Task: estimate the HSE06 hybrid DFT result for CaCdOS (space group P63mc, #186) (+0.5% uniaxial strain along [0001]).
Answer: calculated minimum vertical band gap 2.806 eV

Task: estimate the DFT (PBEsol) result for AuCu5 intermetallic (space group Pmmn, #59) (+1.5% uniaxial strain along [001]).
Answer: density of states within about 0.4 eV of the Fermi energy 0.299 states/eV per atom, energy relative to the unstrained structure 1.193 meV atom⁻¹ and uniaxial stress (+ tensile, − compressive) 2.135 GPa

Task: estimate the LDA (VWN) result for Sc3Rh2Pt intermetallic (space group P4/mmm, #123) (-1% biaxial strain in the (001) plane) (remark: doubtful: the k-mesh, or the interpolation on it, may be too coarse).
Answer: density of states within about 0.2 eV of the Fermi energy 0.443 states/eV per atom

Task: estimate the r2SCAN+D3(BJ) result for SiH3F (space group P21/c, #14) (remark: doubtful).
Answer: harmonic mean of the directional hole effective masses 2.340 m_0

Q: What does AK13 give for MgCd3SeTe3 (space group P3m1, #156)?
A: The electron band mass is 0.26 m_0.

Q: What does PET-OMat-S (machine-learned potential) give for BaAgAl2 intermetallic (space group R-3m, #166)?
A: The mean atomic volume is 27 Å^3/atom.

Q: What does r2SCAN meta-GGA give for KBe2BO3F2 (space group R-3c, #167)?
A: The mean atomic volume is 12 Å^3/atom.
As measured, KBe2BO3F2 (R-3c) has a volume of 11.77 Å³/atom (298 K, diffraction).

Q: What does PBEsol0 give for Al3GaNPAs2 (space group Cm)?
A: The strong-absorption onset (α = 10 μm⁻¹) is 3.515 eV, the reflectivity at 589 nm is 24.53 %, the n(589 nm) is 2.962, the extinction coefficient at 589 nm is 0.044, the n(193 nm) is 2.873 and the extinction coefficient at 193 nm is 2.609.

Q: What does DFT (PBEsol) give for the scandium lithium silver sulfide Sc2LiAgS4 (space group Ima2, #46)?
A: The calculated energy band gap is 0.8 eV.

Q: What does N12 give for Ba2IrPdIn4 intermetallic (space group Amm2, #38)?
A: The density of states within about 0.2 eV of the Fermi energy is 0.471 states/eV per atom.

Q: What does PET-OMat-S (machine-learned potential) give for GaB2As3 (space group P63mc, #186) (-0.5% biaxial strain in the (0001) plane)?
A: The energy relative to the unstrained structure is 0.519 meV atom⁻¹ and the average in-plane stress (σ_xx + σ_yy)/2 (tensile > 0) is -0.995 GPa.

Task: estimate the rev-vdW-DF2 result for Sn2STe3 (space group P-3m1).
Answer: density of states within about 0.4 eV of the Fermi energy 0.522 states/eV per atom

Task: estimate the optB88-vdW result for TaRh2Al intermetallic (space group P4/mmm, #123).
Answer: density of states within about 0.2 eV of the Fermi energy 0.507 states/eV per atom and avg. Fermi velocity v_F 5.922 10⁵ m/s

Task: estimate the GFN1-xTB (tight binding) result for the tungsten molybdenum rhenium selenide W2MoReSe8 (space group Imm2, #44) (+3% biaxial strain in the (010) plane) (remark: doubtful: it relaxed to a cell whose proportions differ from the given one's by over 8%).
Answer: density of states within about 0.4 eV of the Fermi energy 0.250 states/eV per atom, energy relative to the unstrained structure 14.86 meV atom⁻¹ and average in-plane stress (σ_xx + σ_yy)/2 (tensile > 0) 4.202 GPa

Q: What does HSE06 hybrid DFT give for CuAgBiF8 (space group Cm) (-0.75% uniaxial strain along [100])?
A: The maximum local spin moment is 0.810 Bohr magnetons.

Q: What does MGGAC give for FeNb2TeS5 (space group Cm, #8) (remark: doubtful)?
A: The spin polarization P close to the Fermi level is -26.01 %.

Q: What does PBEsol+DMFT give for Ni3Co4Al (space group P4/mmm) (on the lattice of Ti3Co4Al)?
A: The long-time d-shell moment in the paramagnet (maximum over sites) is 1.451 Bohr magnetons, the maximum equal-time d-shell moment is 1.795 Bohr magnetons and the quasi-particle mass in units of the bare band mass is 5.048.

Task: estimate the DFT (PBEsol) result for Y3Hg4Al2 (space group C2/m) (on the lattice of Y3Zn4Al2).
Answer: density of states within about 0.2 eV of the Fermi energy 0.529 states/eV per atom

Q: What does DFT (PBEsol) give for InAl3P3As (space group P3m1, #156) (on the lattice of GaAl3P3As)?
A: The K_0 is 98 GPa.

Q: What does DFT (PBEsol) give for the lanthanum gallium nitride LaGaN2 (space group P3121, #152)?
A: The mean atomic volume is 15 Å^3/atom.

Q: What does DFT (PBEsol) give for GeBi2S4 (space group I-4m2)?
A: The mean atomic volume is 24 Å^3/atom.

Task: estimate the HSE03 result for Sc5Co4Sn intermetallic (space group P4/mmm, #123) (remark: doubtful: it relaxed to a cell whose proportions differ from the given one's by over 8%).
Answer: total magnetic moment per atom 0.2 μ_B/atom

Task: estimate the r2SCAN+rVV10 result for Sc3Pd4Zn2 intermetallic (space group C2/m, #12).
Answer: calculated energy band gap 0.0 eV

Q: What does r2SCAN+SOC give for ordered Zr0.5Ti0.5C (space group P-3m1, #164)?
A: The heat of formation is -1.0 eV atom⁻¹.